{"compound": "Rb2AsOF5 (1 0 0)", "space_group": "I4mm", "system": "5.9 Å film", "method": "PBEsol", "E_vac − E_VBM [eV]": 6.26}
{"compound": "Li3LaAs2", "system": "(10-10) film, about 11 Å thick", "method": "MS-PBEl", "E_vac − E_VBM [eV]": 3.79}
{"compound": "ordered In0.5Ga0.5P (11-20)", "space_group": "P3m1", "system": "6.0 Å film", "method": "r²SCAN", "E_vac − E_VBM [eV]": 5.74}
{"compound": "CaInBr3", "system": "(010) film, about 14 Å thick", "method": "HISS+SOC", "E_vac − E_VBM [eV]": 6.28}
{"compound": "thorium nitride iodide", "space_group": "P4/nmm", "system": "two-dimensional crystal, 2 layers", "method": "TASK", "E_vac − E_VBM [eV]": 6.19}
{"compound": "cadmium monosulfide (11-20)", "space_group": "R3m", "system": "6.2 Å film", "expt.": "CdS (P63mc): ionisation energy = 7.21 eV", "method": "r²SCAN", "E_vac − E_VBM [eV]": 6.21}
{"compound": "KLiZnTe2", "space_group": "C2/m", "system": "(100) surface, 12.0 Å film", "method": "optB86b-vdW", "E_vac − E_VBM [eV]": 4.29}
{"compound": "LaTlSeTe (11-20)", "space_group": "R3m", "system": "4.5 Å film", "method": "PBEsol", "E_vac − E_VBM [eV]": 4.83}
{"compound": "Ga2NP (1 1 0)", "space_group": "Pmc2_1", "system": "12.1 Å film", "method": "LDA", "E_vac − E_VBM [eV]": 5.50}
{"compound": "Fr2PtH2", "space_group": "I4/mmm", "system": "(100) surface, 4.4 Å film", "method": "HISS", "E_vac − E_VBM [eV]": 2.90}
{"compound": "zinc germanium dinitride (11-20)", "space_group": "R3m", "system": "6.4 Å film", "method": "LDA", "E_vac − E_VBM [eV]": 5.87}
{"compound": "In2PAs", "space_group": "Cm", "system": "(010) surface, 10.6 Å film", "method": "HSE12", "E_vac − E_VBM [eV]": 5.56}
{"compound": "CdInPSe", "space_group": "R3m", "system": "(11-20) surface, 8.4 Å film", "method": "EV93", "E_vac − E_VBM [eV]": 5.23}
{"compound": "Y2LuScO6 (0 1 0)", "space_group": "P2_1/c", "system": "5.5 Å film", "method": "HISS", "E_vac − E_VBM [eV]": 7.07}
{"compound": "BaZnOS", "space_group": "Pca21", "system": "(100) surface, 12.5 Å film", "method": "HSE06", "E_vac − E_VBM [eV]": 4.89}
{"compound": "rock-salt SnSe", "space_group": "Fm-3m", "system": "(001) surface, 14.9 Å film", "expt.": "SnSe (orthorhombic (GeS-type, Pnma)): ionisation energy = 4.92 eV ((100) face, XPS secondary cut-off)", "method": "PBEsol", "E_vac − E_VBM [eV]": 4.02}
{"compound": "Y3Sc2InN6", "space_group": "Cmmm", "system": "(010) surface, 14.2 Å film", "method": "LDA", "E_vac − E_VBM [eV]": 3.43}
{"compound": "Sn2Te5 (0 1 0)", "space_group": "C2/m", "system": "6.4 Å film", "method": "PBEsol", "E_vac − E_VBM [eV]": 4.32}
{"compound": "K3OBr (1 0 0)", "space_group": "P4/mbm", "system": "7.3 Å film", "method": "r²SCAN", "E_vac − E_VBM [eV]": 2.10}
{"compound": "Ge2STe", "space_group": "P21/m", "system": "(010) surface, 6.0 Å film", "method": "LDA", "E_vac − E_VBM [eV]": 5.10}
{"compound": "InTaO4", "space_group": "C2/m", "system": "(001) surface, 13.2 Å film", "method": "PBEsol", "E_vac − E_VBM [eV]": 8.30}
{"compound": "CaPb2Te3 (0 1 0)", "space_group": "Immm", "system": "16.0 Å film", "method": "r²SCAN", "E_vac − E_VBM [eV]": 4.69}
{"compound": "silicon(IV) sulfide", "system": "(010)-oriented film, about 12 Å thick, with Te for the outermost S", "method": "PBEsol", "E_vac − E_VBM [eV]": 5.77}
{"compound": "WMo2Se4Te2", "system": "S dopant on a Se site (SSe) (site 2 of 4) in a sheet, 1 in 12", "method": "MS0", "remark": "doubtful", "E_vac − E_VBM [eV]": 5.50}
{"compound": "CaZn2Bi2 (10-11)", "space_group": "P-3m1", "system": "7.0 Å film", "method": "vdW-DF3-opt1", "E_vac − E_VBM [eV]": 4.36}
{"compound": "InGa3BP5 (11-20)", "space_group": "R3m", "system": "7.6 Å film", "method": "r²SCAN", "E_vac − E_VBM [eV]": 5.47}
{"compound": "VCdI4", "system": "two-dimensional crystal", "method": "PBEsol", "E_vac − E_VBM [eV]": 4.63}
{"compound": "ScAgP2Se6", "space_group": "P-31c", "system": "two-dimensional crystal, 3 layers", "method": "HSE06+D3", "remark": "doubtful: the cell may not be fully relaxed", "E_vac − E_VBM [eV]": 6.35}
{"compound": "BaAu2SnS4 (0 1 0)", "space_group": "I222", "system": "7.7 Å film", "method": "HISS", "E_vac − E_VBM [eV]": 7.09}
{"compound": "RbAgH2Br4 (1 0 0)", "space_group": "I222", "system": "9.2 Å film", "method": "HSE06", "E_vac − E_VBM [eV]": 6.25}
{"compound": "NaBi3O4Br2 (1 1 0)", "space_group": "Amm2", "system": "3.9 Å film", "method": "r²SCAN+D4", "E_vac − E_VBM [eV]": 5.94}
{"compound": "HfP2O6F2", "space_group": "P-3m1", "system": "two-dimensional crystal, 1 layer", "method": "r²SCAN+D3(BJ)-ATM", "E_vac − E_VBM [eV]": 8.30}